{"formula": "RuSe2 (ruthenium diselenide)", "sg": "Pa-3, cubic", "case": "pressurized to 6 GPa", "xc": "PET-OMAD-S (machine-learned potential)", "K0 [GPa]": 175}
{"formula": "TaRhRu2", "sg": "P4/mmm, tetragonal", "xc": "DFT (r2SCAN)", "K0 [GPa]": 295}
{"formula": "antifluorite K2Se", "sg": "Fm-3m", "xc": "DFT-PBEsol", "K0 [GPa]": 18}
{"formula": "AlB2-type molybdenum diboride", "measured": "bulk modulus 317 GPa (powder, synchrotron XRD in a diamond anvil cell to 32.1 GPa)", "xc": "PET-MAD-S 1.6 (machine-learned potential)", "K0 [GPa]": 219}
{"formula": "W2RuCu", "sg": "I4/mmm, tetragonal", "xc": "DFT-PBEsol", "K0 [GPa]": 290}
{"formula": "TiMoC", "sg": "I4_1md, tetragonal", "xc": "DFT (r2SCAN)", "K0 [GPa]": 203}
{"formula": "MgO (magnesium oxide)", "measured": "bulk modulus 160 GPa (cubic)", "xc": "DFT-PBEsol", "K0 [GPa]": 158}
{"formula": "cubic barium fluoride", "sg": "Fm-3m, cubic", "measured": "bulk modulus 56.82 GPa (298 K, isothermal)", "xc": "DFT-PBEsol", "K0 [GPa]": 63}